{"formula": "LaYBr3Cl3", "sg": "P-6", "case": "1 + 1 superlattice", "xc": "LDA", "hole mass (harmonic mean over directions) [m_e]": 0.881}
{"formula": "zinc-blende aluminum arsenide", "sg": "F4̄3m", "xc": "RPBE+D3(BJ)", "hole mass (harmonic mean over directions) [m_e]": 0.234}
{"formula": "AgTaO3", "sg": "R-3c", "xc": "LAK", "hole mass (harmonic mean over directions) [m_e]": 1.856}
{"formula": "GaCuSeS", "sg": "I2₁2₁2₁", "case": "1 + 1 superlattice", "xc": "PBEsol", "remark": "doubtful: the gap is so narrow that the bands may be inverted", "hole mass (harmonic mean over directions) [m_e]": 0.125}
{"formula": "Th₂N₂BrCl", "sg": "P2₁/m", "case": "2 + 2 superlattice", "xc": "r²SCAN+SOC", "hole mass (harmonic mean over directions) [m_e]": 1.170}
{"formula": "cubic aluminum nitride", "sg": "F4̄3m", "xc": "r2SCAN", "remark": "doubtful", "hole mass (harmonic mean over directions) [m_e]": 0.681}
{"formula": "Li2SrTaNbO7", "sg": "P4/mmm", "case": "2 + 2 superlattice", "xc": "revPBE", "hole mass (harmonic mean over directions) [m_e]": 1.764}
{"formula": "RbSnBr₃ (rubidium tin bromide)", "sg": "Pm3̄m", "xc": "LDA", "remark": "doubtful: the gap is so narrow that the bands may be inverted", "hole mass (harmonic mean over directions) [m_e]": 0.021}
{"formula": "BiNaSe₂", "sg": "P3m1", "xc": "r2SCAN", "hole mass (harmonic mean over directions) [m_e]": 0.287}
{"formula": "wurtzite cadmium telluride", "xc": "LDA", "hole mass (harmonic mean over directions) [m_e]": 0.110, "experimental value": "CdTe (F-43m): hole mass = 0.72 mₑ (of the heavy hole)"}
{"formula": "Ge2SSe", "sg": "Cm", "xc": "LAK", "remark": "doubtful", "hole mass (harmonic mean over directions) [m_e]": 0.067}
{"formula": "Mg₃SbAs", "sg": "P2/m", "case": "1 + 1 superlattice", "xc": "PBEsol", "hole mass (harmonic mean over directions) [m_e]": 0.147}
{"formula": "ZnCdMg₂Se₂S₂", "sg": "C2/m", "case": "2 + 2 superlattice", "xc": "r2SCAN", "hole mass (harmonic mean over directions) [m_e]": 0.489}
{"formula": "4H-zinc selenide", "sg": "P6₃mc", "xc": "AM05", "hole mass (harmonic mean over directions) [m_e]": 0.266, "experimental value": "ZnSe (F-43m): hole mass = 0.6 m_e (density-of-states)"}
{"formula": "ZnCd₂MgTe₄", "sg": "Cm", "xc": "PBE", "hole mass (harmonic mean over directions) [m_e]": 0.217}
{"formula": "Pb2HfZrO6", "sg": "P4mm", "case": "2 + 2 superlattice", "xc": "PBEsol", "hole mass (harmonic mean over directions) [m_e]": 0.580}
{"formula": "TiZrBa₂O₆", "sg": "P4/mmm", "case": "1 + 1 superlattice", "xc": "PBE+U", "remark": "doubtful", "hole mass (harmonic mean over directions) [m_e]": 1.191}
{"formula": "Na₂Cs₂TeS", "sg": "P2₁/m", "case": "2 + 2 superlattice", "xc": "PBE", "remark": "doubtful", "hole mass (harmonic mean over directions) [m_e]": 1.151}
{"formula": "ZrCl4", "sg": "P2/c", "xc": "PBE+D3(BJ)", "remark": "doubtful", "hole mass (harmonic mean over directions) [m_e]": 1.853}
{"formula": "NbO₂F (niobium dioxyfluoride)", "sg": "P4/mmm", "xc": "PBE", "remark": "doubtful", "hole mass (harmonic mean over directions) [m_e]": 1.711}
{"formula": "HfCl₄ (hafnium tetrachloride)", "sg": "P2/c", "xc": "vdW-DF-cx", "remark": "doubtful", "hole mass (harmonic mean over directions) [m_e]": 1.764}
{"formula": "GaAlPAs", "sg": "Pmm2", "case": "3 + 3 superlattice", "xc": "GLLB-SC", "hole mass (harmonic mean over directions) [m_e]": 0.271}
{"formula": "Zn₂Mg₂S₃Se", "sg": "Cm", "case": "4 + 4 superlattice", "xc": "GLLB-SC", "remark": "doubtful", "hole mass (harmonic mean over directions) [m_e]": 0.665}
{"formula": "ordered AlAs₀.₅P₀.₅", "sg": "P3m1", "case": "3 + 3 superlattice", "xc": "PBEsol", "hole mass (harmonic mean over directions) [m_e]": 0.358}